DFT results

hybrid DFT (HSE06) run on ordered Zn0.5Cd0.5Se0.25Te0.75 in C2, in the unit cell of Zn2Cd2STe3 finished: theoretical Eg^dir = 1.815 eV
DFT (PBEsol) run on NaInS2 in R3m finished: cell volume per atom = 21 A^3/atom [experimental value: NaInS2 (R-3m): volume = 20.76 Å³/atom (diffraction)]
DFT (PBEsol) run on MgZn2S3 in P3m1 finished: cell volume per atom = 20 A^3/atom
hybrid DFT (HSE06) run on LaTaSbO in P4/nmm finished: formation energy from the elements = -1.8 eV atom⁻¹
optB88-vdW run on ordered Sc2TiMg0.5Zn0.5N in I4/mmm finished: N(E) within ~0.4 eV of EF = 0.727 states/eV per atom
r2SCAN+D3(BJ)-ATM run on LaNbO4 in C2/m (remark: doubtful: it includes the strain energy of another functional's geometry) finished: formation energy from the elements = -3.3 eV atom⁻¹
vdW-DF2 run on VPtAl2 in P4/mmm finished: formation energy from the elements = -0.6 eV atom⁻¹
SevenNet-0 (machine-learned potential) run on Gd2YAg2Al in I4mm finished: cell volume per atom = 25 A^3/atom
r2SCAN+SOC run on Ba2Cd6BiSb in Amm2 finished: N(E) within ~0.2 eV of EF = 0.202 states/eV per atom
DFT (PBEsol) run on SrPbHf2O6 in Imm2, -1% strain applied along the [001] axis finished: cell volume per atom = 14 A^3/atom
hybrid DFT (HSE06) run on CoIr3Sb4Te4 in R3, biaxially strained by +1.2% in the (0001) plane finished: theoretical band-gap energy = 1.1 eV
r2SCAN+D3(BJ) run on AgCu5 in P4/mmm, at 10 GPa finished: N(E) within ~0.2 eV of EF = 0.272 states/eV per atom
DFT (PBEsol) run on Sn2Si2CGe3 in Amm2, at 2 gigapascals finished: N(E) within ~0.2 eV of EF = 0.170 states/eV per atom
DFT (r2SCAN) run on La2Y2O in P4/mmm finished: cell volume per atom = 27 A^3/atom
PET-MAD-S 1.6 (machine-learned potential) run on HfNbCN in I4_1md finished: cell volume per atom = 12 A^3/atom
PET-MAD-S 1.6 (machine-learned potential) run on ordered Ca2CuSb0.5As0.5Bi in Cm finished: bulk modulus = 41 GPa
DFT (PBEsol) run on HgSb2Se2Cl2 in C2/m, biaxially strained by +1.6% in the (001) plane finished: theoretical band-gap energy = 0.7 eV
DFT (r2SCAN) run on BaBiAsB2O7 in R3 (remark: doubtful: the cell and its end members may not have kept one structure) finished: ΔH_mix relative to BaAs2B2O7 (R32) and BaBi2B2O7 (R32) = -4.701 meV per atom
DFT (r2SCAN) run on ordered Mg0.5Cd0.25Zn0.25O in Amm2 finished: cell volume per atom = 13 A^3/atom
DD-RSH-CAM run on Al2S3 in P3m1, in the unit cell of Al2Se3 finished: theoretical band-gap energy = 3.6 eV [experimental value: unstrained Al2S3 (α, P61): band gap = 4.1 eV (300 K)]
DFT (LDA) run on Ga3B3As4Sb2 in P3m1, in the unit cell of Al3B3As4Sb2 finished: N(E) within ~0.4 eV of EF = 0.123 states/eV per atom
HSE12s run on IrPt2Zn in P4/mmm (remark: without LO-TO splitting) finished: highest-frequency Γ mode without LO–TO splitting = 210 1/cm
r2SCAN+D3(BJ) run on cubic Li3Sb finished: theoretical Eg^dir = 3.041 eV [experimental value: Li3Sb (Fm-3m): smallest direct gap = 3.1 eV (film, optical)]
DFT (r2SCAN) run on NaIn2GaI4 in P2/m, +0.75% uniaxial strain along [001] (remark: without LO-TO splitting) finished: highest-frequency Γ mode without LO–TO splitting = 125 1/cm